Calculated properties

Formula	Space group	System	Functional	Remark	Result	experiment
Li2CoCl4	Cmmm	-1.5% equibiaxial strain in (001)	DFT-PBE	-	largest local magnetic moment (spin contribution) 2.514 μ_B; strain energy per atom 1.698 meV per atom; average in-plane stress (tensile positive) -0.820 GPa	unstrained Li2CoCl4 (Cmmm): ordered moment = 2.1 μB (for Co, 1.5 K, zero-field neutron powder diffraction)
MnHgTe2	R3m	-	DFT-PBE	not the ground state	largest local magnetic moment (spin contribution) 4.127 μ_B	-
TaMo3S5Se3	P3m1	+3% biaxial strain in the (0001) plane	r2SCAN+D3(BJ)	doubtful	largest local magnetic moment (spin contribution) 0.459 μ_B	-
Li3Fe3NbO8	R-3m	uniaxial [0001] strain of +1.5%	DFT-PBE	-	largest local magnetic moment (spin contribution) 3.865 μ_B; strain energy per atom 0.729 meV per atom; σ (uniaxial, tension positive) 1.868 GPa	-
SrPbCrNbO6	F-43m	-	DFT-r2SCAN	-	largest local magnetic moment (spin contribution) 2.765 μ_B	-
Ba2NiGaF9	P21	-	PBE+U	-	largest local magnetic moment (spin contribution) 1.830 μ_B	-
Cs2RbCoF6	P-1	-	PBE+U	-	largest local magnetic moment (spin contribution) 3.270 μ_B	-
MgPdMnO4	Imma	-	PBE+U	-	largest local magnetic moment (spin contribution) 4.490 μ_B	-